Q: What does PET-OMat-S (machine-learned potential) give for CsNa2Au3Sb2 [#166]?
A: The elastic constant C44 is 16.89 GPa, the Poisson's ratio (Hill average) is 0.330, the longitudinal speed of sound in a polycrystal is 1.813 km/s, the transverse speed of sound in a polycrystal is 0.913 km/s and the elastic Debye temperature is 98.68 K.

Q: What does PET-OMAD-S (machine-learned potential) give for In2Ga4AlP7 [#160] (at 4.5 GPa)?
A: The volume is 20.5 Å³/atom.

Task: estimate the MACE-MPA-0 (machine-learned potential) result for lithium tin trichloride [#1].
Answer: bulk modulus 10 GPa

Task: estimate the HSE result for CrGaB2O6 [R-3] (+2.25% uniaxial strain along [0001], other dimensions held).
Answer: calculated band gap 5.02 eV

Task: estimate the GGA-PBEsol result for ε-FeSi [P213].
Answer: volume 10.7 Å³/atom

Task: estimate the SOGGA result for Nb4Li3 [P6/mmm].
Answer: volume 15.8 Å³/atom

Task: estimate the HSE06+D3(BJ) result for Pb4H6Cl10Si4 [#2] (uniaxial strain ε = -2.4% along [100]).
Answer: volume 24.4 Å³/atom

Task: estimate the HSE result for SrGa6 [#123] (remark: doubtful: it includes the strain energy of another functional's geometry).
Answer: formation energy -0.28 eV/atom

Q: What does PET-OMat-S (machine-learned potential) give for MnAu5 [#12] (remark: without LO-TO splitting)?
A: The highest zone-center phonon is 154 cm-1.

Q: What does r²SCAN give for Pb6SSeTe4 [#8] ((100)-plane biaxial strain: -1%)?
A: The volume is 32.2 Å³/atom.

Q: What does r²SCAN give for Al3ScO6 [#148]?
A: The shear modulus (Hill average) is 86.12 GPa, the Young's modulus (Hill average) is 228.4 GPa, the elastic constant C11 is 326.5 GPa, the elastic constant C12 is 161.2 GPa and the elastic constant C13 is 168.9 GPa.

Q: What does PET-OMat-S (machine-learned potential) give for TaPt6Ga [#123]?
A: The volume is 15.7 Å³/atom.

Task: estimate the r²SCAN result for body-centered tetragonal niobium dioxide [#88] ((001) plane strained biaxially by +1%, remaining dimensions unchanged).
Answer: energy relative to the unstrained cell 3.756 meV/atom and mean in-plane stress, positive in tension 4.953 GPa

Q: What does SCAN0 give for V4Fe2NiPtSn4 [#82] (at the lattice parameters of Nb4Fe2NiPtSn4)?
A: The calculated band gap is 1.63 eV.

Task: estimate the rVV10 result for C4Cl4S3 [#2].
Answer: lattice constant a 7.493 Å, lattice constant b 7.814 Å, lattice constant c 8.521 Å, density 2.126 g/cm³ and mean distance to the nearest neighbour 1.675 Å

Q: What does r²SCAN give for Hf2TaWC4 [C2/m]?
A: The volume is 11.5 Å³/atom.

Task: estimate the r²SCAN result for Ti6CoPt [#139].
Answer: lattice constant a 4.332 Å, lattice constant c 13.28 Å, density 7.212 g/cm³, mean distance to the nearest neighbour 2.693 Å, shortest distance from Co to its first shell of neighbours 2.659 Å and longest distance from Co to its first shell of neighbours 2.659 Å

Task: estimate the GGA-PBEsol result for ordered In0.25Al0.75N [#6] ((001) plane strained biaxially by +3%, remaining dimensions unchanged).
Answer: static dielectric constant 10.4

Task: estimate the r2SCAN+rVV10 result for YCo5 [#191] (uniaxial strain ε = +2% along [11-20]) (remark: doubtful: the cells may be in different spin or electronic states, so their differences needn't come from the stated change).
Answer: magnetic moment 1.30 μB/atom
In the lab, unstrained YCo5 (P6/mmm) shows a saturation moment per atom of 1.283 μB (powder, 4.24 K, magnetization in fields up to 70 kOe).

Q: What does r²SCAN give for In5AlSb6 [#21]?
A: The formation energy is -0.24 eV/atom.

Q: What does LAK give for MgZn7O8 [P3m1]?
A: The hole mass (harmonic mean over directions) is 0.743 m_e.

Task: estimate the SCAN result for manganese distannide [#140] (uniaxial strain ε = +1.6% along [001]).
Answer: magnetic moment 0.82 μB/atom

Task: estimate the DFT-LDA result for Sr3Ta2TiO9 [#164] (uniaxial strain ε = -2.4% along [11-20]).
Answer: density of states within about 0.4 eV of the Fermi level 0.204 states/eV per atom, energy relative to the unstrained cell 5.700 meV/atom and uniaxial stress, positive in tension -6.211 GPa

Q: What does r2SCAN0 give for Zn2OCl2 [#70] (uniaxial strain ε = +1% along [001])?
A: The calculated band gap is 4.98 eV.